Simulation summary

We ran r²SCAN+SOC on a thin film exposing the (100) face of ordered PtGe$_{0.5}$Si$_{0.5}$ (about 7 Å thick (on the ordered crystal's own axes), with Ti for the outermost Ge) and found that its calculated band gap E$_{g}$ is 0.00 eV.
Experiment gives Sb (R-3m) a work function of 4.55 eV (polycrystal, preferred literature value). When rhombohedral Sb(0001) (space group R$\bar{3}$m, #166) (14.7 Å film) is calculated with PBEsol+SOC (remark: doubtful: the k-mesh, or the interpolation on it, may be too coarse), the workfunction is 4.27 eV.
We ran PBE on the $\mathrm{N_{O}}$ defect in monoclinic RbCOF$_{3}$ (space group P2$_{1}$/c, #14) (1 in 4) and found that its total magnetization of the cell is 1 μ_B and its highest spin magnetic moment among all atomic sites is 0.567 μ_B.
We ran LDA on the neutral $\mathrm{Ni_{Si}}$ defect (site 2 of 2) in tetragonal NiSi$_{3}$P$_{4}$ (space group I$\bar{4}$2m, #121) (32-atom cell) and found that its calculated E$_{gap}$ (HOMO-LUMO) is 0.000 eV.
When bulk W0.5Mo0.5Se2 (alloy, P63/mmc) is measured, the smallest direct gap is 1.56 eV (optical absorption at room temperature). We ran HSE06@PBE on a two-dimensional (2D) nanosheet of orthorhombic ordered W$_{0.5}$Mo$_{0.5}$Se$_{2}$ (space group Pmma, #51) (2 layers) and found that its calculated minimum direct energy gap is 1.793 eV.
As measured, As2S3 (phase not stated) has a smallest direct gap of 2.8 eV (single crystal, absorption). We ran HSE06 on monoclinic As$_{2}$S$_{3}$ (space group P2$_{1}$/c, #14) and found that its calculated minimum direct energy gap is 2.603 eV.
When orthorhombic AlGa$_{2}$AsSb$_{2}$(010) (space group Imm2, #44) (8.6 Å film) is calculated with LAK, the conduction band minimum below the vacuum level is 3.80 eV.
We ran r²SCAN on the neutral $\mathrm{v_{Ge}}$ defect (site 5 of 5) in monoclinic ordered Sn$_{0.2}$Ge$_{0.8}$ (space group Cm, #8) (30-atom cell) and found that its electronic DOS in a window of about ±0.4 eV centered on the Fermi energy is 0.247 states/eV per atom.
We ran PBEsol on the neutral $\mathrm{Ge_{Sn}}$ defect (next to 1 Ge and 3 Si) in rhombohedral ordered Sn$_{0.3}$Ge$_{0.4}$Si$_{0.3}$ (space group R3m, #160) (30-atom cell) and found that its avg. 1NN radial relaxation around the defect (+ outward, − inward) is -0.136 angstrom and its maximum change in position of a host atom is 0.137 angstrom.
In experiments on Cr2O3 (R-3c), the ordered moment is 2.76 μB (for Cr, extrapolated to 0 K). We ran r²SCAN on Cr2O3 (space group R-3c) and found that its highest spin magnetic moment among all atomic sites is 2.795 μ_B.
We ran LDA on the $\mathrm{Ga_{Zn}}$ defect (site 1 of 2) in trigonal Zn$_{2}$MgS$_{3}$ (space group P3m1, #156) (under +1% of biaxial strain in the (0001) plane ({111} on the underlying cubic axes), 1 in 8) and found that its substitutional energy is 1.47 eV.
We ran PBE on the neutral $\mathrm{v_{Hg}}$ defect (next to 1 S and 3 Se) in trigonal ordered HgS$_{0.5}$Se$_{0.5}$ (space group P3m1, #156) (36-atom cell) and found that its avg. 1NN radial relaxation around the defect (+ outward, − inward) is -0.239 angstrom and its maximum change in position of a host atom is 0.265 angstrom.
When monoclinic TaNa$_{2}$SbO$_{6}$ (space group P2$_{1}$/c, #14) is calculated with SevenNet-0 (machine-learned potential), the shear modulus (VRH average) is 90.07 GPa, the Young's modulus (Voigt–Reuss–Hill average) is 217.8 GPa, the ω$_{max}$(Γ) of the simulation cell is 847.4 cm-1, the NaTaO$_{3}$–NaSbO$_{3}$ mixing energy (Pnma endmembers as reference) is -11.61 meV per atom, the Poisson's ratio (Hill) is 0.209 and the longitudinal wave velocity of the polycrystalline aggregate is 6.293 km s⁻¹.
When La substituting for Ti in Ti3AlC (space group Pm-3m) (1 in 24) is calculated with PBEsol, the substitutional energy is 3.44 eV.
We ran PBEsol on the (11-20) surface of GaBAs2 (space group R3m) (7.4 Å film) and found that its mean nearest-neighbour distance is 2.149 angstrom, its film thickness t from the outermost nuclear positions is 6.584 angstrom and its shortest nearest-neighbor distance is 2.040 angstrom.
When Sb substituting for S (site 2 of 3) in Sn2S3Se (space group Imm2) (1 in 12) is calculated with r²SCAN, the substitutional energy is 1.97 eV.